Simulation summary

NbTiLaO6 (space group P-31c, trigonal) by SevenNet-l3i5 (machine-learned potential) -> incompressibility 132 GPa
Sr2CuF8 (space group C2/m) by DFT (PBEsol) -> max. atomic spin moment ms 0.513 Bohr magnetons
Mo2InCsO8 (space group P-3m1, trigonal) by hybrid DFT (HSE06) -> average volume per atom 20.7 Å3/atom
SnHf4S6Se4 (space group P3m1, trigonal), external pressure of 0.5 GPa by r2SCAN+rVV10 -> unit-cell edge length a 3.676 angstrom, c lattice constant 29.79 angstrom, calculated density 6.386 g/cm³, average distance from each atom to its closest neighbor 2.577 angstrom
Co2Al (space group Fd-3m, cubic) by WC -> net magnetic moment μ 0.84 μ_B/atom
Ag5Si3 (space group C2/m, monoclinic) by HSE03 -> calculated bandgap energy 0.00 eV
In2RuZr6 (space group P-62m, hexagonal) by hybrid DFT (HSE06) -> lowest zone-center optical phonon frequency (negative if imaginary) 65.66 cm⁻¹
B6P3AsSb2 (space group P3m1, trigonal) by hybrid DFT (HSE06) -> E_f -0.02 eV atom⁻¹
Ti2Si2O7 (space group C2/m, monoclinic), in the unit cell of Sc2Si2O7 by PBEsol+SOC -> electronic density of states near the Fermi level (within about 0.4 eV) 0.504 states/eV per atom, max. atomic spin moment ms 0.891 Bohr magnetons, magnitude of the largest atomic orbital magnetic moment 0.028 Bohr magnetons
SiO2 (space group P6322, hexagonal) by DFT (r2SCAN) -> conduction-band effective mass 0.57 m_0; vs observed: SiO2 (amorphous): electron mass 0.5 m_e (film, tunnelling effective mass, thermally grown thin oxide, Fowler-Nordheim tunnelling)
FeHfBC (space group P4/nmm, tetragonal), under biaxial strain of +4.5% in the (001) plane, other dimensions fixed by DFT (PBEsol) (remark: not the ground state) -> average distance from each atom to its closest neighbor 1.853 angstrom, shortest center-to-vertex distance in the Hf coordination polyhedron 2.183 angstrom, longest Hf bond length in the first coordination shell 2.436 angstrom
epsilon-InSe (space group P-6m2) by rev-vdW-DF2 -> calculated bandgap energy 0.15 eV; vs observed: band gap 1.31 eV (4 K, near-band-edge photoluminescence peak)
PtMn3Nb2 (space group P63/mmc, hexagonal) by DFT (PBEsol) (remark: without LO-TO splitting) -> highest phonon wavenumber at q = 0 (without LO–TO splitting) 314 cm⁻¹
RhCu2 (space group Cmcm) by MACE-MPA-0 (machine-learned potential) -> average volume per atom 12.8 Å3/atom
hcp Nb (space group P63/mmc) by RPA@r2SCAN -> total energy with respect to the body-centered cubic phase 285.9 meV per atom
V4C2InSn (space group P-6m2), on the lattice of V4C2SnGe by SCAN+rVV10 -> electronic density of states near the Fermi level (within about 0.2 eV) 0.591 states/eV per atom